Simulation summary

We ran r²SCAN+rVV10 on PbBi4Te7 in P-3m1 (remark: without LO-TO splitting) and found that its highest-frequency Γ mode without LO–TO splitting is 145 cm^-1.
When BiAs$_{2}$S$_{4}$ in P1, triclinic is calculated with r²SCAN+rVV10 and r²SCAN (remark: signs depend on the cell's orientation), the piezoelectric charge coefficient d21 is 10.2 pC/N, the piezoelectric charge coefficient d22 is -29.7 pC/N, the piezoelectric charge coefficient d23 is 7.1 pC/N, the piezoelectric charge coefficient d24 is -38.5 pC/N, the piezoelectric charge coefficient d25 is -8.7 pC/N and the piezoelectric charge coefficient d26 is 11.9 pC/N.
When CuAs2O4 in P42/mbc is calculated with r²SCAN, the slope of ω(P) for the highest-energy phonon is 3.6 cm-1/GPa, the Grüneisen parameter of the highest-frequency mode is 0.14, the lowest mode Grüneisen constant from 50 cm-1 upwards is -1.5 and the incompressibility is 30 GPa.
When GaNbO$_{4}$ in I4$_{1}$md, tetragonal is calculated with r²SCAN, the upper bound on the polarization switching barrier is 177 meV atom⁻¹, the polar double-well depth (upper bound) is 70.7 meV atom⁻¹, the intrinsic coercive field E$_{c}$ (upper bound) is 81.4 MV/cm and the E$_{nonpolar}$ − E$_{polar}$ is 70.7 meV atom⁻¹.
We ran r²SCAN on ErMoO$_{4}$Cl in C2/m, monoclinic (at 300 K) and found that its median free path of the heat carriers is 11 nm, its v$_{median}$ of heat-carrying phonons is 2.6 km s⁻¹ and its median relaxation time τ of the heat carriers is 3.5 ps.
We ran HSE on Er$_{3}$GaS$_{6}$ in Cmc2$_{1}$, orthorhombic and found that its electronic contribution to the dielectric constant is 5.75, its refractive index is 2.40, its birefringence is 0.055, its R (below E$_{g}$) is 0.169 and its clamped-ion polarisability is 32.5 Å³ per formula unit.
When L12 Fe$_{3}$Ga in Pm$\bar{3}$m, cubic (at 300 K) is calculated with r²SCAN, the 3rd-order/2nd-order force ratio in percent for thermal displacements with classical statistics is 13, the four-phonon percentage of the total scattering rate of heat-carrying phonons is 8 and the 100 × κ$_{C}$/(κ$_{P}$ + κ$_{C}$) is 2.
We ran r²SCAN+U+rVV10 and HSE06 on MnC6O6N2H6S2F6 in P-1, #2 and found that its low-frequency dielectric constant is 4.
When Sc$_{4}$In$_{2}$O$_{9}$ in P$\bar{3}$c1, trigonal is calculated with r²SCAN, the electron Fröhlich coupling constant is 1.60, the polaron binding energy for electrons is 132 meV, the electron polaron mass is 0.70 m₀ and the mean longitudinal optical phonon energy is 81 meV.
When CsBe$_{2}$(BO$_{3}$)F$_{2}$ in R32, rhombohedral is calculated with r²SCAN (remark: signs depend on the cell's orientation), the piezoelectric charge coefficient d11 is 0.1 pC/N and the piezoelectric charge coefficient d14 is -0.9 pC/N.
When BaUO4 in Pbcm (at 600 K) is calculated with r²SCAN, the 3rd-order/2nd-order force ratio in percent for thermal displacements with classical statistics is 22, the four-phonon percentage of the total scattering rate of heat-carrying phonons is 19 and the 100 × κ$_{C}$/(κ$_{P}$ + κ$_{C}$) is 29.
When Y$_{3}$In$_{5}$O$_{12}$ in Ia$\bar{3}$d, cubic is calculated with r²SCAN, the phonon contribution to the Helmholtz free energy (T = 50 K) is 58 meV atom⁻¹, the phonon contribution to the Helmholtz free energy (T = 100 K) is 56 meV atom⁻¹, the phonon contribution to the Helmholtz free energy (T = 200 K) is 45 meV atom⁻¹, the phonon contribution to the Helmholtz free energy (T = 298 K) is 25 meV atom⁻¹, the phonon contribution to the Helmholtz free energy (T = 600 K) is -72 meV atom⁻¹ and the phonon contribution to the Helmholtz free energy (T = 1000 K) is -258 meV atom⁻¹.
Measurements on BiOCl (P4/nmm) find a bulk modulus of 54 GPa (nanostructure, high-pressure X-ray diffraction). We ran r²SCAN+rVV10 on matlockite-type BiOCl and found that its slope of ω(P) for the highest-energy phonon is 1.3 cm-1/GPa, its Grüneisen parameter of the highest-frequency mode is 0.14, its lowest mode Grüneisen constant from 50 cm-1 upwards is 0.14 and its incompressibility is 51 GPa.
When Ca2SnO2S2 in C2/m is calculated with r²SCAN, the formation enthalpy is -2.1 eV per atom.
We ran r²SCAN + spin-orbit coupling on free carriers (electrons) in Rb2PdI2Br4 in I4/mmm, No. 139 (remark: The undoped crystal's own electrons and holes change the coefficient by 10 μV/K or more up to 10¹⁹ per cm³ at 600 K and up to 10¹⁹ at 900 K, and the second set's often at heavier doping and lower temperature too. Those values hang on the gap, and on giving electrons and holes the same relaxation time. r2SCAN usually makes a gap too narrow. HSE06 gives these bands a gap of 0.85 eV) and found that its Seebeck coefficient (1e+18 cm⁻³ doping, 900 K) is -249 μV/K, its Seebeck coefficient (1e+19 cm⁻³ doping, 900 K) is -261 μV/K, its Seebeck coefficient (1e+20 cm⁻³ doping, 900 K) is -202 μV/K and its Seebeck coefficient (1e+21 cm⁻³ doping, 900 K) is -53 μV/K.
We ran HSE06 + spin-orbit coupling on TaN in I4$_{1}$md, tetragonal and found that its a-axis Seebeck coefficient α$_{a}$ (undoped, T = 600 K) is 306 μV/K, its a-axis Seebeck coefficient α$_{a}$ (undoped, T = 900 K) is 190 μV/K, its Seebeck tensor component S$_{cc}$ at 600 K without doping is 49 μV/K and its Seebeck tensor component S$_{cc}$ at 900 K without doping is 40 μV/K.